Simulation summary

r²SCAN+D4 predicts that a nanosheet of AlIn5TeSe3S2 has an E_vac − E_VBM of 6.0 eV.
HSE06 predicts that ordered Mg0.5Zn0.5Se (P4/mmm, No. 123) has a computed band-gap energy of 0.0 eV.
SevenNet-0 (machine-learned potential) predicts that ordered Sn0.75Ge0.25F2 (C2, No. 5) has a mean atomic volume of 19 Å^3/atom.
r²SCAN+D3(BJ) predicts that substitutional Cl on the Se site (Cl_Se) (site 2 of 3) in ordered WS0.5Se1.5 (P3m1, No. 156) (1 out of 12) has a substitution energy of 1.1 eV.
revPBE gives Cu4Zn(110) (I4/m, No. 87) (film thickness 12.3 Å) a density of states within about 0.2 eV of the Fermi energy of 0.308 states/eV per atom.
PBE predicts that GaSbSTe2 (Imm2) (remark: doubtful: it includes the strain energy of another functional's geometry) has a heat of formation of 0.0 eV/atom.
PBEsol gives Ta2NbSi6(001) (C222, No. 21) (film thickness 6.6 Å) a density of states within about 0.2 eV of the Fermi energy of 0.860 states/eV per atom.
r²SCAN predicts that a neutral Hf vacancy (V_Hf) (7-fold site) in a sheet of ordered HfTe1.5S1.5 (biaxial strain ε_∥ = +1%, cell size 32 atoms, pure-element references) has a defect formation energy of 5.1 eV.
PBE0@PBE gives In2AlAs3(100) (I-4m2, No. 119) (film thickness 8.5 Å) a computed band-gap energy of 2.2 eV.
PBEsol predicts that MgInAlO4(11-20) (R3m, No. 160) (film thickness 6.6 Å) has an electron affinity of 4.0 eV.
HSEsol predicts that BN (P-6m2, No. 187) has a computed maximum bandgap in the neighbourhood of the Fermi energy of 5.564 eV and a computed energy gap between occupied and unoccupied states of 5.564 eV. Measurements on BN (P-6m2) find an optical gap of 6.04 eV (deep-UV cryogenic micro-photoluminescence of the exciton).
PBE predicts that the (110) surface of β-brass (CuZn) (Pm-3m) (4.2 Å film) has a mean distance to the closest neighbouring atom of 2.586 angstrom, a film thickness (nucleus to nucleus) of 2.415 angstrom and a shortest interatomic distance d_min of 2.586 angstrom.
MACE-MPA-0 (machine-learned potential) predicts that CaMg5W2O12 (P-1, No. 2) has a speed of sound (shear waves, polycrystal) of 3.595 km s⁻¹ and a θ_D from the mean sound velocity of 529.8 K.
PBEsol gives a neutral Si vacancy (V_Si) (site 7 of 7) in ordered Sn0.125Si0.875 (P3m1, No. 156) (supercell of 32 atoms, under silicon-rich conditions) a defect formation energy of 3.1 eV.
PBE gives substitutional W on the Sb site (W_Sb) in TaSbO5 (Pm, No. 6) (1 out of 4) a lattice parameter a of 3.905 angstrom, a b of 3.879 angstrom, a c of 6.887 angstrom, a mean dopant–neighbour distance over the 6 closest atoms of 1.957 angstrom and a ΔV_atom/V_atom of 1.036 %.
r²SCAN predicts that substitutional As on the Se site (As_Se) in 2H-WSe2 (1 out of 16) (remark: doubtful: it includes the strain energy of another functional's geometry) has a substitution energy of 1.6 eV.
SevenNet-l3i5+D3(BJ) (machine-learned potential) predicts that substitutional As on the S site (As_S) in ordered In0.75Ga0.25Se0.75S0.25 (P3m1, No. 156) (1 out of 4) has a substitution energy of 1.7 eV.
PBE0@PBE gives alpha-PbO2-type GeO2(010) (film thickness 10.8 Å) an electron affinity of 5.9 eV.
LDA predicts that YAgTe2(100) (P-421m, No. 113) (film thickness 13.8 Å) (remark: doubtful: it includes the strain energy of another functional's geometry) has an E_surf of 0.7 J/m².
PBE gives MnHgSSe (P3m1, No. 156) (remark: doubtful) a density of states within about 0.2 eV of the Fermi energy of 0.043 states/eV per atom and a spin polarisation near the Fermi level of 44.45 %.
PBE predicts that In substituting for Bi in MgBi (P-6m2) (under +1% of biaxial strain in the (0001) plane, 1 in 18) has a density of states within about 0.4 eV of the Fermi energy of 0.503 states/eV per atom.
PBEsol predicts that RuCoSi2(110) (P4/mmm, No. 123) (film thickness 4.1 Å) has a work function φ of 5.1 eV.
PBE gives tetragonal LaC2 (I4/mmm) a density of states within about 0.2 eV of the Fermi energy of 0.327 states/eV per atom and an average v_F of 7.570 10⁵ m/s.
PBE predicts that a neutral C vacancy (next to 1 Si) in GeSi3C3Sn (P3m1) (32-atom cell, from the pure elements) has a defect formation energy of -1.2 eV.
PET-OMat-S (machine-learned potential) predicts that hcp Au(10-10) (film thickness 15.1 Å) has an E_surf of 0.6 J/m². In the lab, Au (Fm-3m) shows a mean surface energy of 1.41 J/m² (at melting point, in vacuum, zero creep).
PBEsol gives Sc2InN3(110) (I4/mmm, No. 139) (film thickness 9.2 Å) an electron affinity of 3.1 eV.
r²SCAN gives a sheet of HfZrS4 (C2/m) (2 layers) a computed smallest direct gap of 1.482 eV.
HSE06 predicts that Bi3SbSe3Te3 (Cm, No. 8) has a computed smallest direct gap of 0.542 eV.
PBEsol gives PtCuAl3 (P3m1, No. 156) a density of states within about 0.4 eV of the Fermi energy of 0.210 states/eV per atom.
LDA gives YB3C3 (R3m) a computed band-gap energy of 0.8 eV.
PBE gives ScAlInN3 (Cc, No. 9) a mean atomic volume of 14 Å^3/atom.
r²SCAN+rVV10 predicts that substitutional vanadium on the Nb site in HfNbS4 (P-3m1, No. 164) (1 out of 4) (remark: doubtful) has a net spin magnetization integrated over the cell of 3.11 Bohr magnetons.